Simulation summary

- C54 TiSi2 in Fddd, at 4 GPa: GGA-PBEsol largest Ti–ligand distance in the first coordination shell 2.724 angstrom, ΔV/V -2.471 %
- Hf$_{2}$TiN$_{3}$ in I4/mmm, No. 139: GGA-PBE N(E) within ~0.2 eV of E$_{F}$ 0.349 states/eV per atom
- fcc scandium dihydride: GGA-PBEsol average volume per atom 9 A^3/atom; vs measured: volume = 9.12 Å³/atom (diffraction)
- ZrAl in P4/mmm, No. 123: LAK (remark: doubtful: it includes the strain energy of another functional's geometry) enthalpy of mixing ΔH$_{mix}$ with respect to pure Fm-3m zirconium and Fm-3m aluminum -534.3 meV/atom
- Li$_{5}$Zn$_{2}$ in R-3m, No. 166, same cell size and shape as Li$_{5}$Sn$_{2}$: r²SCAN N(E) within ~0.2 eV of E$_{F}$ 0.438 states/eV per atom
- B32 LiGa, -3% (001) biaxial strain: r²SCAN energy relative to the unstrained structure 8.658 meV/atom, mean in-plane stress σ$_{∥}$ (positive = tensile) -3.324 GPa
- TaMoN$_{2}$ in P-6m2, No. 187: GGA-PBE average volume per atom 11 A^3/atom
- SrMg2Sb2 in P-3m1: GGA-PBEsol average volume per atom 30 A^3/atom; vs measured: volume = 29.96 Å³/atom (diffraction)
- 3R-calcium digermanide: AM05 N(E) within ~0.2 eV of E$_{F}$ 0.181 states/eV per atom, Fermi-surface average of v$_{F}$ 4.561 10⁵ m/s
- L12 TaCo$_{3}$, ε_[001] = +2%, uniaxial: r²SCAN average volume per atom 12 A^3/atom; vs measured: unstrained TaCo3 (Pm-3m): volume = 12.36 Å³/atom (diffraction)
- ordered Ge$_{0.25}$Si$_{0.75}$ in P3m1, No. 156, ε_[0001] = -0.5%, uniaxial: GGA-PBEsol average volume per atom 21 A^3/atom
- cesium hexafluorogermanate in Fm-3m, No. 225, same cell size and shape as Cs$_{2}$SiF$_{6}$: r²SCAN calculated E$_{g}$ (direct) 7.337 eV